DFT results

Sn3GeS4Se4 (space group P-3m1) / PET-OMAD-S+D3(BJ) (machine-learned potential) / formation enthalpy: -0.40 eV/atom
hexagonal Ta7Cr3B8 (space group P6/mmm, no. 191) / DFT (PBE) / unit-cell edge length a: 8.391 Å / lattice parameter c: 3.263 Å
CsCl-type TaMo, +1.5% isotropic strain within the (111) plane / DFT (PBE) / softest optical mode frequency at q = 0 (negative if unstable): 212.3 cm⁻¹
MgCdHF3 (space group Cmcm) / DFT (PBE) / mean atomic volume: 13.0 Å³ per atom
tetragonal MnNiF4 (space group P-4m2, no. 115) / PBE+U / maximum spin magnetic moment on a single atom: 4.680 μ_B
tetragonal SrAl2SnO6 (space group P4/mmm, no. 123) / DFT (r2SCAN) / density: 5.791 g/cm3 / average nearest-neighbor distance: 1.987 Å / unit-cell edge length a: 3.736 Å / lattice parameter c: 7.322 Å / average nearest-neighbor distance at the 12-coordinate Sn site: 2.532 Å
rock-salt lithium hydride, uniaxial ε_[110] = +3%, ε⊥ = 0 / DFT (PBE) / calculated Eg^dir: 2.964 eV
hexagonal YCrGe3 (space group P63/mmc, no. 194), FM state / DFT (PBEsol) / unit-cell edge length a: 6.005 Å / lattice parameter c: 5.582 Å / density: 6.836 g/cm3 / average nearest-neighbor distance: 2.556 Å
SrAl2ZrO6 (space group I-42m), at 2.5 GPa / mBJ / orientationally averaged effective hole mass (harmonic average): 1.150 m₀
6H-cadmium iodide (space group P-3m1, no. 164) / PBE+D3(BJ) (remark: without LO-TO splitting) / ω_max(Γ): 146 cm⁻¹
Mg3HgS4 (space group P3m1) / DFT (r2SCAN) / mean atomic volume: 23.4 Å³ per atom
hexagonal WS2 (tungsten disulfide) (space group P63/mmc, no. 194), +1.2% isotropic strain within the (0001) plane / DFT-LDA / calculated Eg^dir: 1.709 eV [lab value: unstrained WS2 (P63/mmc): smallest direct gap 1.98 eV (300 K, A exciton transition energy, exciton binding not added)]
Sb4SSe2Te3, sheet / WC (remark: doubtful) / EA: 4.56 eV
C15 ZrMo2 (space group Fd-3m), -0.8% biaxial strain in the (001) plane / PET-OMat-S (machine-learned potential) (remark: without LO-TO splitting) / ω_max(Γ): 326 cm⁻¹
monoclinic HfNbO4 (space group P21/c, no. 14) / DFT-LDA (remark: doubtful: it includes the strain energy of another functional's geometry) / formation enthalpy: -3.39 eV/atom
tetragonal Mn2HgSi (space group P4/mmm, no. 123) / PET-OMat-S (machine-learned potential) / mean atomic volume: 14.2 Å³ per atom
orthorhombic TiTaNb2Ru4 (space group Amm2, no. 38) / MS2 (remark: doubtful: it includes the strain energy of another functional's geometry) / formation enthalpy: -0.36 eV/atom
triclinic KMnHf2F11 (space group P-1, no. 2) / PBE+U / maximum spin magnetic moment on a single atom: 4.700 μ_B
trigonal Al3AsSb2 (space group P3m1, no. 156), +1.5% isotropic strain within the (11-20) plane / DFT (PBE) / mean atomic volume: 28.6 Å³ per atom
wurtzite BeTe (space group P63mc) / PET-OMAD-S+D3(BJ) (machine-learned potential) (remark: without LO-TO splitting) / ω_max(Γ): 531 cm⁻¹ [lab value: BeTe (F-43m): highest zone-centre phonon 461 cm⁻¹ (film, Raman scattering)]
LiNbO3-type magnesium metasilicate, +3% [0001] uniaxial strain / rigid-ion Morse (force field) / elastic strain energy: 6.625 meV per atom / uniaxial stress σ (positive in tension): 7.520 GPa
trigonal Co3Ni4Cu3 (space group P3m1, no. 156), +2% isotropic strain within the (0001) plane / EAM (force field) / elastic strain energy: 8.846 meV per atom / avg. in-plane stress (+ = tension): 5.889 GPa
tetragonal Na2Zn2SiSe (space group P4mm, no. 99), +3% isotropic strain within the (001) plane / DFT (PBEsol) / mean atomic volume: 21.2 Å³ per atom
zinc-blende iron(II) oxide (space group F-43m, no. 216) / DFT (PBE) (remark: not the ground state; without LO-TO splitting) / ω_max(Γ): 330 cm⁻¹ [lab value: FeO (rock salt, Fm-3m): highest zone-centre phonon 320 cm⁻¹ (inelastic neutron scattering)]